[hybrid DFT (HSE06)] AgCu2SbS4 (#121): atomic volume = 21 A^3/atom
[DFT (r2SCAN)] Zn3Te2Se (#44): net spin moment = 0.0 Bohr magnetons per atom
[DFT (r2SCAN)] LiAsTeO6 (#163): r2SCAN-BTE κ_l ∥ a at 300 K = 11.54 W/m·K, κ_ph(300 K) parallel to b from the Peierls–Boltzmann equation at the r²SCAN level = 11.54 W/m·K, κ_L,c(300 K) from DFT (r2SCAN) + phonon BTE = 1.89 W/m·K, mean free path above which phonons carry half of the heat at 300 K (Boltzmann transport, r²SCAN) = 41.3 nm, lattice contribution to the thermal conductivity at 300 K (directional average, single isotope per element, r2SCAN + BTE) = 8.39 W/m·K, four-phonon scattering fraction for heat-carrying modes at 300 K from the Boltzmann transport equation with r2SCAN = 17.2 %
[DFT (r2SCAN)] CuCrTiSe4 (Imma): largest atomic magnetic moment = 2.90 μB, magnetization = 0.00 T, absolute spin polarisation at the Fermi level = 0.00 %, FM stabilisation energy against the most favourable competing order = -8 meV per magnetic atom
[isotropic Eliashberg theory in r²SCAN] TiNb5C5 (#12): superconducting T_c within the isotropic approximation to Eliashberg theory = 1.7 K
[r²SCAN+rVV10] Sc5Te3 (11-20) (#193): E_surf = 0.9 J/m²
[DFT (r2SCAN)] rock-salt VN (#225): net spin moment = 0.0 Bohr magnetons per atom
[r²SCAN+rVV10] In3Se4 (R-3m): spectral width of the hyperbolic region = 0.81 eV, C* = 8, L* value = 60, redness (a*) = -3, color coordinate b* = -8, smallest principal plasma frequency ħω_p = 1.20 eV
[DFT (r2SCAN)] LaAg8Al4 (301) (#139): E_surf = 1.2 J/m²
[DFT (r2SCAN)] hP12-WB2 (10-13): E_surf = 2.5 J/m²
[Boltzmann equation in r²SCAN+rVV10] CdAl4Sb4S (#82), temperature: 300: orientation-averaged phonon thermal conductivity at 300 K from r²SCAN Boltzmann transport calculations = 6.60 W/m·K, lowest principal lattice thermal conductivity at 300 K from the phonon Boltzmann equation with r2SCAN force constants = 5.77 W/m·K, anisotropy factor κ_lat(max)/κ_lat(min) at T = 300 K from the BTE with the r2SCAN meta-GGA = 1.22, r2SCAN BTE mode-averaged phonon linewidth normalized by frequency at 300 K = 0.91 %, Wigner coherence term as a fraction of the total lattice thermal conductivity at 300 K (r2SCAN, Boltzmann transport) = 0.95 %
[DFT (r2SCAN)] AlB2-type YbSi2: calculated E_gap = 0.0 eV
[r²SCAN+rVV10] Cu2InBSe4 (#82): density = 5.81 g/cm3, formation energy ΔE_cp relative to the most competing phases = 44 meV/atom, cohesive energy E_c = 3.84 eV atom⁻¹
[DFT (r2SCAN)] ordered CdSe0.5S0.5 (#156): formation energy = -0.8 eV atom⁻¹
[DFT (r2SCAN)] NaPt2Se3 (P63mc): atomic volume = 23 A^3/atom
[DFT (PBEsol)] TiSnSb (#70): modulus of rigidity = 57 GPa, E = 142 GPa
[DFT (PBEsol)] Nd6Zn5 (#139), wavelength: 633, thickness: 10: color coordinate b* = 0.0, C* = 0.0, α_sol (flat surface) = 38 %, daylight transmittance at a film thickness of 10 nm = 21 %, spectral width of the hyperbolic region = 0.00 eV, polarization-dependent reflectance difference (633 nm) = 0 points
[Boltzmann equation in the hybrid HSE06] ScAlO3 perovskite (#62), temperature: 300: average lattice thermal conductivity at 300 K from the Boltzmann transport equation (HSE06) = 10.88 W/m·K, lattice contribution to the thermal conductivity at 300 K, minimized over direction (Boltzmann equation, HSE06 hybrid functional) = 10.11 W/m·K, ratio of maximum to minimum directional lattice thermal conductivity at 300 K from the Boltzmann transport equation with HSE06 = 1.15, mean frequency-normalised phonon linewidth at 300 K from HSE06 Boltzmann transport = 1.30 %, relative weight of the Wigner coherence term in κ_lat at 300 K (BTE with the HSE06 hybrid functional) = 6.21 %
[DFT (r2SCAN)] Ba2CePtO6 (#225): modulus of rigidity = 67 GPa, E = 176 GPa
[Boltzmann equation in the hybrid HSE06] LaSe2 (#14), temperature: 300: average lattice thermal conductivity at 300 K from the Boltzmann transport equation (HSE06) = 2.32 W/m·K, lattice contribution to the thermal conductivity at 300 K, minimized over direction (Boltzmann equation, HSE06 hybrid functional) = 2.08 W/m·K, ratio of maximum to minimum directional lattice thermal conductivity at 300 K from the Boltzmann transport equation with HSE06 = 1.17, mean frequency-normalised phonon linewidth at 300 K from HSE06 Boltzmann transport = 1.51 %, relative weight of the Wigner coherence term in κ_lat at 300 K (BTE with the HSE06 hybrid functional) = 6.97 %
[hybrid DFT (HSE06)] Cs2SiAs2 (#72): calculated smallest direct band-gap energy E_g,dir = 2.11 eV, calculated electronic band gap E_g with SOC included = 1.78 eV
[vdW-DF3-opt2] Cu2Sn (#129): formation energy = 0.0 eV atom⁻¹
[DFT (r2SCAN)] Ca4Co3C5 (01-1) (#2) (remark: perhaps lowered by a distortion): E_surf = 1.1 J/m²
[DFT (r2SCAN)] Th3Ni3Sn4 (#220): spectral width of the hyperbolic region = 0.00 eV, C* = 5, L* value = 77.4, redness (a*) = -5, color coordinate b* = 2, smallest principal plasma frequency ħω_p = 1.48 eV
[r²SCAN's bands fitted to HSE06's (with spin-orbit coupling)] Ga2SiTe (#122), temperature: 900, bands: hse06, doping: 19: E_g used (HSE06+SOC, < 0 for band overlap) = 1.24 eV
[r²SCAN+rVV10, from the Fermi surface] ordered LaTe0.75S0.25 (#166): mean intraband plasma frequency = 2.82 eV
[DFT (r2SCAN)] Al2CTe (#122): r2SCAN-BTE κ_l ∥ a at 300 K = 19.50 W/m·K, κ_ph(300 K) parallel to b from the Peierls–Boltzmann equation at the r²SCAN level = 19.50 W/m·K, κ_L,c(300 K) from DFT (r2SCAN) + phonon BTE = 22.65 W/m·K, mean free path above which phonons carry half of the heat at 300 K (Boltzmann transport, r²SCAN) = 187.6 nm, lattice contribution to the thermal conductivity at 300 K (directional average, single isotope per element, r2SCAN + BTE) = 21.83 W/m·K, four-phonon scattering fraction for heat-carrying modes at 300 K from the Boltzmann transport equation with r2SCAN = 3.4 %
[DFT (r2SCAN)] ZnAs (#61): r2SCAN-BTE κ_l ∥ a at 300 K = 2.87 W/m·K, κ_ph(300 K) parallel to b from the Peierls–Boltzmann equation at the r²SCAN level = 3.56 W/m·K, κ_L,c(300 K) from DFT (r2SCAN) + phonon BTE = 3.47 W/m·K, mean free path above which phonons carry half of the heat at 300 K (Boltzmann transport, r²SCAN) = 88.0 nm, lattice contribution to the thermal conductivity at 300 K (directional average, single isotope per element, r2SCAN + BTE) = 3.32 W/m·K, four-phonon scattering fraction for heat-carrying modes at 300 K from the Boltzmann transport equation with r2SCAN = 8.0 %; vs experiment: thermal conductivity = 2 W/(m K) (295 K, total conductivity measured at 2-400 K)
[r²SCAN+U] CrSnAsO6 (#163): net spin moment = 0.0 Bohr magnetons per atom
[r²SCAN, with independent particles] HfAl4C4 (P-3m1), gap: HSE06: absorber thickness for OD = 3 at λ = 193 nm = 51 nm, n (film, λ = 193 nm) = 2.59, film extinction coefficient at 193 nm = 2.01
[hybrid DFT (HSE06)] K3Mn2F7 (I4/mmm): net spin moment = 0.0 Bohr magnetons per atom
[r²SCAN+rVV10] LaCuIn (P-62m): net spin moment = 0.0 Bohr magnetons per atom